| Formula | Method | Average volume per atom [Å³ per atom] | measured |
|---|---|---|---|
| T-YNbO4 | PET-OMat-S (machine-learned potential) | 12.8 | YNbO4 (C2/c): volume 12.22 Å³/atom (diffraction) |